First-principles data

According to PBEsol, the (001) surface of Ti3Rh2Pt2 in C2/m (18.8 Å film) has a surface energy of 2.27 J/m2.

At the HISS level, a (110)-oriented MgSc3Au2 surface in P4/mmm, tetragonal (9.7 Å film) shows a density of states within about 0.2 eV of the Fermi level of 0.605 states/eV per atom.

According to r²SCAN, substitutional Ti on the Y site (Ti_Y) in Y3InO6 in R-3, rhombohedral (1 in 12) has a net spin moment of the cell of 1 μB and a largest spin moment on one atom of 0.739 μB.

According to PBE0, substitutional Rh on the Ti site (Rh_Ti) in TiO2-II in Pbcn, orthorhombic (1 in 8) has a calculated widest gap near the Fermi level of 2.450 eV, a calculated gap between filled and empty levels of 2.450 eV, a net spin moment of the cell of 1 μB and a largest spin moment on one atom of 0.606 μB. Experiment gives TiO2 (Pbcn) a band gap of 3.18 eV (powder, nanostructure, valence-loss EELS and UV-VIS diffuse reflectance).

According to SevenNet-0+D3(BJ) (machine-learned potential), RhSeI in P2_1/m, monoclinic (remark: doubtful: it relaxed to a cell whose proportions differ from the given one's by over 8%) has a volume of 24.4 Å³/atom.

According to PBEsol, BaMgAu in P4/nmm has a density of states within about 0.2 eV of the Fermi level of 0.736 states/eV per atom, a shear modulus (Hill average) of 10.51 GPa, a Young's modulus (Hill average) of 27.73 GPa, an elastic constant C11 of 51.77 GPa, an elastic constant C12 of 26.90 GPa and an elastic constant C13 of 22.32 GPa.

According to r²SCAN, a (101)-oriented Ag9Cu surface in P4/mmm, tetragonal (11.3 Å film) has a density of states within about 0.2 eV of the Fermi level of 0.282 states/eV per atom.

At the TM level, a neutral Mo interstitial (Mo_i) in AcMoGeO6 in P312, trigonal (27-atom cell) shows a density of states within about 0.4 eV of the Fermi level of 0.345 states/eV per atom, a spin polarisation near the Fermi level of 17.34 %, a net spin moment of the cell of 5.872 μB and a largest spin moment on one atom of 1.345 μB.

According to MACE-MPA-0 (machine-learned potential), PdAu5InSb in Amm2 has a shear modulus (Hill average) of 11.46 GPa, a Young's modulus (Hill average) of 33.17 GPa, a highest zone-centre vibration of the computed cell of 126.0 cm⁻¹, an energy of mixing from Pd6InSb and Au6InSb in the P-6m2 structure of -11.74 meV/atom, a Poisson's ratio (Hill average) of 0.448 and a longitudinal speed of sound in a polycrystal of 2.885 km/s.

According to LDA, Sb substituting for P (next to 4 In) in In3Ga4P4As3 in R3m (1 in 12) (remark: doubtful: it includes the strain energy of another functional's geometry) has a substitution energy of 0.75 eV.

At the PBEsol level, a (010)-oriented Y3Ni2Si2 surface in Immm, orthorhombic (4.1 Å film) shows a density of states within about 0.2 eV of the Fermi level of 1.002 states/eV per atom.

According to r2SCAN+D3(BJ), a (110)-oriented MgSc5Ir4 surface in P4/mmm, tetragonal (6.6 Å film) has a density of states within about 0.2 eV of the Fermi level of 0.687 states/eV per atom.

According to vdW-DF2, substitutional Nb on the Mo site (Nb_Mo) (site 1 of 2) in α-NiMoO4 in C2/m, monoclinic (1 in 4) has a net spin moment of the cell of 7 μB and a largest spin moment on one atom of 1.516 μB.

According to MS-PBEl, Sn substituting for Se in 1T-TiSe2 in P-3m1 (1 in 18) (remark: doubtful: it includes the strain energy of another functional's geometry) has a substitution energy of 2.25 eV.

According to r2SCAN+D3(BJ), a 2D form of Ta2WS5Se in Cm, monoclinic (2 layers) has a mean distance to the nearest neighbour of 2.439 Å, a height between the outermost atoms of 9.424 Å and a mean spacing of the layers of 6.161 Å.

According to PET-OMAD-S (machine-learned potential), neutral Ta on the Si site (Ta_Si) (next to 1 Nb, 5 Si, 1 Ta and 3 W) in TaNbWSi6 in Fmm2, orthorhombic (27-atom cell, from the pure elements) has a formation energy of 1.68 eV.

At the HSE12s+SOC level, the (110) surface of Ti2RuAu in P4/mmm (8.6 Å film) shows a density of states within about 0.2 eV of the Fermi level of 0.741 states/eV per atom.

At the r2SCAN+D3(BJ)-ATM level, Cu2IrBr6 in R-3, rhombohedral shows a density of states within about 0.4 eV of the Fermi level of 0.644 states/eV per atom, a spin polarisation near the Fermi level of -64.22 % and a largest spin moment on one atom of 0.285 μB.

At the HISS level, the (101) surface of Sr2Sb2Te in I4/mmm (12.5 Å film) shows an electron affinity of 2.38 eV.

At the r²SCAN level, a (100)-oriented RuPt4Pd3 surface in I4/mmm, tetragonal (5.8 Å film) shows a density of states within about 0.2 eV of the Fermi level of 1.702 states/eV per atom.

At the r²SCAN level, Sb substituting for Nb in a sheet of NbSn3S8 (1 in 4) shows a lattice constant a of 3.610 Å, a lattice constant b of 12.82 Å, a height between the outermost atoms of 2.998 Å, a mean distance from the doped site to its 6 nearest neighbours of 2.569 Å and a change in area per atom of -0.104 %.

At the r²SCAN level, a neutral Sr monovacancy (V_Sr) (12-fold site) in Ruddlesden-Popper Sr3Mn2O7 (48-atom cell) (remark: not the ground state) shows a net spin moment of the cell of 26 μB and a largest spin moment on one atom of 2.532 μB.

At the HISS level, Ag3Hg2In3Se8 in P-4 shows a calculated band gap of 1.03 eV.

At the HSE06 level, RbNbI5Cl in P1, triclinic (remark: doubtful: it includes the strain energy of another functional's geometry) shows a formation energy of -0.96 eV/atom.